Computed values

[DFT-r2SCAN] Ti5CoZn4 in P4/mmm: cell volume per atom = 14.7 Å3/atom
[r2SCAN+rVV10] trigonal Ni₂CoAl₃ in P3m1, #156: cell volume per atom = 12.5 Å3/atom
[BEEF-vdW] rhombohedral KHgN₃O₆ in R3, #146: cell volume per atom = 16.0 Å3/atom
[DFT-HSE06] monoclinic HfTi₂PdNi₃P₄ in Pm, #6, at 8 GPa: cell volume per atom = 13.5 Å3/atom
[DFT-r2SCAN] triclinic SrCaSnGeSe₄ in P1, #1: cell volume per atom = 28.2 Å3/atom
[r2SCAN+D3(BJ)-ATM] triclinic C₁₀H₂CuF₁₂O₄ in P1̄, #2, at 2 GPa: cell volume per atom = 10.3 Å3/atom [experimental value: C10H2CuF12O4 (P-1) at ambient pressure: volume = 12.02 Å³/atom (100 K, diffraction)]
[MACE-MPA-0+D3(BJ) (machine-learned potential)] triclinic C₂H₆N₁₀S₂ in P1̄, #2: cell volume per atom = 11.6 Å3/atom
[DFT-PBEsol] rhombohedral BaTiP₂ in R3̄m, #166: cell volume per atom = 21.7 Å3/atom
[WC] cubic TaC: cell volume per atom = 11.0 Å3/atom [experimental value: volume = 11.04 Å³/atom (diffraction)]
[DFT (LDA)] V4N in Pm-3m: cell volume per atom = 11.4 Å3/atom
[CHGNet 0.3.0 (machine-learned potential)] cubic Ba₂MgMnO₆ in Fm3̄m, #225: cell volume per atom = 13.5 Å3/atom
[DFT-PBEsol] rhombohedral ZnHfO₃ in R3̄, #148: cell volume per atom = 11.4 Å3/atom
[PET-OMAD-S (machine-learned potential)] tetragonal IrAl₈ in I4/mmm, #139: cell volume per atom = 15.3 Å3/atom
[DFT-PBEsol] cubic Laves phase TiCr₂, +2.4% uniaxial strain along [111]: cell volume per atom = 13.1 Å3/atom [experimental value: unstrained TiCr2 (P63/mmc): volume = 14.05 Å³/atom (diffraction)]
[DFT-r2SCAN] Ti2TaNbCo2Al10 in I4/mmm: cell volume per atom = 14.9 Å3/atom
[HSE12s] monoclinic PbSn₄O₉ in C2, #5: cell volume per atom = 15.5 Å3/atom
[PET-OMat-S+D3(BJ) (machine-learned potential)] tetragonal Ba₂InBiO₆ in P4/mmm, #123, P4/mmm order with 67% unlike pairs: cell volume per atom = 15.6 Å3/atom
[rev-vdW-DF2] trigonal HfSn₄Se₁₀ in P3̄m1, #164, +1.5% biaxial strain in the (0001) plane: cell volume per atom = 26.5 Å3/atom
[DFT-r2SCAN] orthorhombic NaAcPb₂S₄ in Fmmm, #69: cell volume per atom = 26.8 Å3/atom
[DFT (LDA)] HI in Pnma: cell volume per atom = 23.9 Å3/atom [experimental value: HI (C2/c): volume = 28.91 Å³/atom (diffraction)]
[MACE-MPA-0 (machine-learned potential)] Li5BiO5 in C2/m: cell volume per atom = 11.1 Å3/atom [experimental value: Li5BiO5 (Cm): volume = 10.52 Å³/atom (diffraction)]
[PET-OMat-S (machine-learned potential)] SrCa2Te3 in P-3m1: cell volume per atom = 34.5 Å3/atom
[DFT-PBEsol] Ba2AuN in Cmcm, +1% biaxial strain in the (001) plane: cell volume per atom = 26.2 Å3/atom
[DFT-r2SCAN] rhombohedral Mn₂Fe₃Ni₃ in R3̄m, #166 (remark: doubtful): cell volume per atom = 12.0 Å3/atom
[r2SCAN+rVV10] MgY2SiO6 in R-3: cell volume per atom = 10.2 Å3/atom
[MACE-MPA-0 (machine-learned potential)] monoclinic CrFe₂Te₄ in C2/m, #12: cell volume per atom = 22.1 Å3/atom
[DFT-PBEsol] cubic CaSnF₆ in Fm3̄m, #225: cell volume per atom = 18.8 Å3/atom
[r2SCAN+D3(BJ)] TlSe-type InGaSe2 in I4/mcm: cell volume per atom = 25.3 Å3/atom
[r2SCAN+rVV10] tetragonal MoZn in I4/mmm, #139, +2% biaxial strain in the (100) plane: cell volume per atom = 15.1 Å3/atom
[Hartree-Fock] Y4P3Bi in Pm-3m: cell volume per atom = 27.5 Å3/atom
[DFT-r2SCAN] triclinic Rb₂TeSeS₄ in P1, #1, +1.2% uniaxial strain along [001]: cell volume per atom = 31.9 Å3/atom
[DFT-PBEsol] orthorhombic Nb₃Mo₂Ru in Cmmm, #65, -0.75% biaxial strain in the (001) plane: cell volume per atom = 15.8 Å3/atom